Calculated properties

According to LDA, B1 indium(III) nitride (001) (14.0 Å thin film) (remark: doubtful) has a density of states within about 0.2 eV of the Fermi level of 0.080 states/eV per atom.

At the PBEsol level, AlIn2F9 (space group P-3m1, No. 164) (remark: doubtful: the cell and its end members may not have kept one structure) shows an energy of mixing from AlF3 and InF3 in the Pm-3m structure of 11.78 meV/atom.

At the LAK level, a sheet of orthorhombic SiP (space group Cmc21) (1 layer) shows an ionization potential of 6.2 eV.

According to PET-MAD-S 1.6 (machine-learned potential), In6Al2P6SbAs (space group Cm) has a shear modulus (Hill average) of 31.42 GPa, a Young's modulus (Hill average) of 80.86 GPa, a highest zone-centre vibration of the computed cell of 420.7 cm⁻¹ and an energy of mixing from In3AlP3As and In3AlP3Sb in the Aem2 structure of 3.918 meV/atom.

According to HSE06@PBE, the (11-20) surface of MgZnSSe (space group P3m1) (8.1 Å film) has a calculated band gap of 3.5 eV.

According to PET-MAD-S 1.6+D3(BJ) (machine-learned potential), AlBN2 (11-20) (space group R3m, No. 160) (5.7 Å thin film) has a surface energy of 1.1 J/m².

According to PBE, ordered Ge0.4Si0.6 (001) (space group C2/m, No. 12) (H-terminated 16.0 Å slab) has an ionization potential of 4.6 eV.

According to PBEsol, VGeO4 (100) (space group Cmmm, No. 65) (9.5 Å thin film) has a surface energy of 1.1 J/m².

According to MACE-MPA-0+D3(BJ) (machine-learned potential), o-hafnia (100) (space group Pca21, No. 29) (7.8 Å thin film) has a surface energy of 1.5 J/m².

At the r²SCAN+rVV10 level, rock-salt yttrium antimonide (space group Fm-3m, No. 225) shows a density of states within about 0.2 eV of the Fermi level of 0.118 states/eV per atom.

At the PBE+D3(BJ) level, WMo3TeS7 (space group Pm) shows a formation energy of -0.7 eV per atom.

At the PBEsol level, a neutral Si-on-Ru antisite in CsCl-type SiRu (space group Pm-3m) (32-atom cell) shows a mean outward shift of the defect site's first shell of neighbours of 0.045 Å and a largest shift of a host atom of 0.045 Å.

At the r2SCAN level, LaBi3Al4O12 (space group Im-3m, No. 229) shows a volume of 11 Å³ per atom.

At the r2SCAN level, Ta2W2Mo3 (110) (space group C2/m, No. 12) (13.1 Å thin film) shows a mean distance to the nearest neighbour of 2.677 Å, a distance between the film's outermost nuclei of 12.07 Å and a shortest distance between two atoms of 2.582 Å.

According to rev-vdW-DF2, the (11-20) surface of GeSiCSn (space group P3m1) (5.6 Å film) (remark: doubtful: it includes the strain energy of another functional's geometry) has a surface energy of 1.1 J/m².

According to PBEsol, the (11-20) surface of Ga2PSb (space group P3m1) (4.1 Å film) has a mean distance to the nearest neighbour of 2.369 Å, a distance between the film's outermost nuclei of 2.958 Å and a shortest distance between two atoms of 2.291 Å.

At the r2SCAN level, ordered Cd0.5Zn0.5O (11-20) (space group P3m1, No. 156) (10.1 Å thin film) shows an ionization potential of 5.8 eV.

According to LDA, a neutral Sb-site vacancy (site 1 of 3) in GeBiSb3Te7 (space group P3m1, No. 156) (pure-element reservoirs, 36-atom supercell) (remark: doubtful: it includes the strain energy of another functional's geometry) has a formation energy of 2.0 eV.

According to PBEsol, a neutral K vacancy (10-fold site) in K3ZnH5 (space group I4/mcm) (36-atom cell, from the pure elements) has a formation energy of 3.4 eV.

According to LDA, B substituting for C in a sheet of C (1.85% B) (remark: doubtful: the k-mesh, or the interpolation on it, may be too coarse) has a work function of 5.2 eV.

At the PBE level, matlockite-type SrFCl (space group P4/nmm, No. 129) shows a mean electronic relative permittivity of 2.864, a long-wavelength refractive index (mean over directions) of 1.692 and a birefringence (extraordinary less ordinary index) of -0.018. Experiment gives it an electronic permittivity of 2.71 (in the basal plane) and a refractive index of 1.627 (tetragonal, at 589 nm, along c).

At the rVV10 level, an atomically thin sheet of β-indium monoselenide (2-layer-thick film) shows an ionization potential of 5.8 eV.

According to PBEsol, the (010) surface of NaLiAl2O4 (space group C2/m) (7.1 Å film) has an ionization potential of 5.3 eV.

According to r2SCAN, substitutional Bi on the Ta site in Ta3CN2 (space group R32, No. 155) (1 out of 12) has a lattice constant a of 5.205 Å, a lattice constant c of 8.739 Å, a mean distance from the doped site to its 6 nearest neighbours of 2.482 Å and a change in volume per atom of 3.645 %.

According to PBEsol, BaSn (001) (space group Cmcm, No. 63) (9.4 Å thin film) has a calculated band gap of 0.0 eV.

According to HSE06@PBE, a neutral O vacancy (next to 2 Ge and 1 Sn) in SnGeO4 (space group Cmmm) (24-atom cell) has a calculated widest gap near the Fermi level of 2.358 eV and a calculated gap between filled and empty levels of 2.358 eV.

At the LDA level, a slab cut parallel to the (100) plane of TiIrO4 (t_film ≈ 10 Å, surface ∥ parent {110}_tet, S replacing the outermost O) shows a density of states within about 0.2 eV of the Fermi level of 0.608 states/eV per atom.

According to PBE, ordered Mg0.8Zn0.2O (space group Immm, No. 71) (remark: without LO-TO splitting) has a highest zone-center phonon frequency of 597 cm⁻¹.

According to PBE, WC-type molybdenum phosphide (11-20) (8.0 Å thin film) (remark: doubtful: it includes the strain energy of another functional's geometry) has a surface energy of 2.4 J/m².

At the revPBE+D3(BJ) level, Si substituting for As in In4P3As (space group R3m) (1 in 4) (remark: doubtful: the moment doesn't fit the electron count, so bands are partly filled on this k-mesh) shows a net spin moment of the cell of 0.557 μB and a largest spin moment on one atom of 0.071 μB.

At the PBEsol level, a neutral Ti-site vacancy (next to 4 C and 2 N) in Ti2CN (space group P4/mmm, No. 123) (32-atom supercell at +1% (001) epitaxial strain) shows a density of states within about 0.4 eV of the Fermi level of 0.281 states/eV per atom.

According to r²SCAN+rVV10, Bi3SbSeTe5 (space group P1, No. 1) has a lattice constant a of 4.329 Å, a lattice constant b of 7.492 Å and a lattice constant c of 10.63 Å.